Calculated properties

According to PBE, cubic Sn2HfRuO6 (#225) has a density of states within about 0.2 eV of the Fermi level of 0.292 states/eV per atom, a spin polarisation near the Fermi level of -85.46 % and a largest spin moment on one atom of 1.358 μB. According to r2SCAN, cubic La2CoSnO6 (#225) (at p = 2.5 GPa) has a density of states within about 0.2 eV of the Fermi level of 0.567 states/eV per atom, a spin polarisation near the Fermi level of -97.72 % and a largest spin moment on one atom of 2.483 μB. At the WC level, δ-ZrH2 (Fm-3m) shows a density of states within about 0.2 eV of the Fermi level of 0.466 states/eV per atom and a mean Fermi velocity of 2.578 10⁵ m/s. According to PBEsol, WMoTiSi3 (Amm2) has a density of states within about 0.2 eV of the Fermi level of 0.159 states/eV per atom. According to WC, hexagonal TiWGe (#189) has a density of states within about 0.2 eV of the Fermi level of 0.876 states/eV per atom. According to r2SCAN, Mn6AuAlC2 (P4/mmm) has a density of states within about 0.2 eV of the Fermi level of 0.439 states/eV per atom, a spin polarisation near the Fermi level of -17.39 % and a largest spin moment on one atom of 3.132 μB. At the PBE level, a two-dimensional (2D) nanosheet of NbWSe4 shows a density of states within about 0.2 eV of the Fermi level of 0.587 states/eV per atom. At the LDA level, trigonal Sn2PbSi (#156) shows a density of states within about 0.2 eV of the Fermi level of 0.217 states/eV per atom and a mean Fermi velocity of 4.326 10⁵ m/s. At the r2SCAN level, orthorhombic Mo2GeSi3 (#38) (+0.8% [100] uniaxial strain) shows a density of states within about 0.2 eV of the Fermi level of 0.072 states/eV per atom, an energy relative to the unstrained cell of 1.127 meV/atom and a uniaxial stress, positive in tension of 3.328 GPa. According to r2SCAN, orthorhombic AuGaSTe (#69) has a density of states within about 0.2 eV of the Fermi level of 0.573 states/eV per atom. At the PBE level, cubic Mo (#229) shows a density of states within about 0.2 eV of the Fermi level of 0.631 states/eV per atom, a mean Fermi velocity of 7.718 10⁵ m/s, a shear modulus (Hill average) of 116.7 GPa, a Young's modulus (Hill average) of 304.4 GPa, an elastic constant C11 of 458.4 GPa and an elastic constant C12 of 160.3 GPa. Experiment gives it a shear modulus of 120 GPa (polycrystal, arc-cast), a Young's modulus of 320 GPa (bcc), a C11 of 460 GPa (bcc) and a C12 of 176 GPa (bcc). At the PBEsol level, V2O5 (I4/mmm) (at 8 GPa) shows a density of states within about 0.2 eV of the Fermi level of 0.282 states/eV per atom. At the PBE level, tetragonal MgCuPBr (#123) (in the MgCuAsBr lattice) shows a density of states within about 0.2 eV of the Fermi level of 0.674 states/eV per atom and a mean Fermi velocity of 3.896 10⁵ m/s. According to PBE, hexagonal TiCrN2 (#187) has a density of states within about 0.2 eV of the Fermi level of 0.489 states/eV per atom and a mean Fermi velocity of 2.370 10⁵ m/s. At the r2SCAN level, tetragonal TaO2 (#141) (at p = 6 GPa) shows a density of states within about 0.2 eV of the Fermi level of 0.197 states/eV per atom. According to PBEsol, hexagonal NbW2CN2 (#187) (biaxial ε_∥ = -1.6%, (0001) plane) has a density of states within about 0.2 eV of the Fermi level of 0.284 states/eV per atom, an energy relative to the unstrained cell of 14.04 meV/atom and a mean in-plane stress, positive in tension of -13.83 GPa. At the PBE+D3(BJ) level, InLiO (P4/mmm) (+0.8% biaxial strain in the (110) plane) shows a density of states within about 0.2 eV of the Fermi level of 0.139 states/eV per atom. At the PBE level, tetragonal Ba2NbSnSe6 (#123) (remark: doubtful) shows a density of states within about 0.2 eV of the Fermi level of 0.283 states/eV per atom. At the PBE level, SnGe7 (Cm) (+6.75% shear strain between [010] and [100]) shows a density of states within about 0.2 eV of the Fermi level of 0.055 states/eV per atom, an energy relative to the unstrained cell of 11.70 meV/atom and a shear stress of 2.153 GPa. According to PBE, InAuO (Cmme) has a density of states within about 0.2 eV of the Fermi level of 0.089 states/eV per atom. At the r2SCAN level, PbBi5 (P-62m) (at 3 GPa) (remark: doubtful) shows a density of states within about 0.2 eV of the Fermi level of 0.518 states/eV per atom. At the LDA level, tetragonal Hf2Mo3N5 (#139) (remark: doubtful) shows a density of states within about 0.2 eV of the Fermi level of 0.470 states/eV per atom. At the PBEsol level, a sheet of Ta3Se4S2 shows a density of states within about 0.2 eV of the Fermi level of 0.498 states/eV per atom. At the LDA level, monoclinic Ta2NbCN2 (#6) shows a density of states within about 0.2 eV of the Fermi level of 0.223 states/eV per atom. According to PBE, hexagonal AgAl (#187) (+2.4% [0001] uniaxial strain) (remark: doubtful) has a density of states within about 0.2 eV of the Fermi level of 0.270 states/eV per atom and an energy relative to the unstrained cell of 4.000 meV/atom. According to LDA, monoclinic NiPt (#3) has a density of states within about 0.2 eV of the Fermi level of 1.664 states/eV per atom, a spin polarisation near the Fermi level of -56.29 % and a largest spin moment on one atom of 0.822 μB. In experiments on Ni0.5Pt0.5 (alloy, Fm-3m), the ordered moment is 0.28 μB (for Ni, magnetic diffuse neutron scattering). At the PBE level, orthorhombic BaSrRu2O6 (#38) (biaxial ε_∥ = -1.5%, (100) plane) shows a density of states within about 0.2 eV of the Fermi level of 0.636 states/eV per atom, a spin polarisation near the Fermi level of -8.53 %, a largest spin moment on one atom of 0.263 μB, an energy relative to the unstrained cell of 5.553 meV/atom and a mean in-plane stress, positive in tension of -4.391 GPa. At the PBEsol level, Li2MgSn (P4/mmm) shows a density of states within about 0.2 eV of the Fermi level of 0.269 states/eV per atom. At the LDA level, trigonal ScNbS2Se2 (#156) shows a density of states within about 0.2 eV of the Fermi level of 0.933 states/eV per atom. According to PBEsol, Sn4ZnSe5 (I4/mmm) (at 3 GPa) has a density of states within about 0.2 eV of the Fermi level of 0.118 states/eV per atom. At the PBEsol level, cubic Zn3Bi2 (#224) (at p = 6 GPa) (remark: doubtful) shows a density of states within about 0.2 eV of the Fermi level of 0.229 states/eV per atom. At the PBEsol level, tetragonal MnFeNi2 (#119) ([100] axis strained by +1.5%, remaining dimensions unchanged) (remark: not the ground state) shows a density of states within about 0.2 eV of the Fermi level of 1.556 states/eV per atom, a mean Fermi velocity of 2.116 10⁵ m/s, a spin polarisation near the Fermi level of -1.20 %, a largest spin moment on one atom of 1.027 μB, an energy relative to the unstrained cell of 2.514 meV/atom and a uniaxial stress, positive in tension of 4.944 GPa.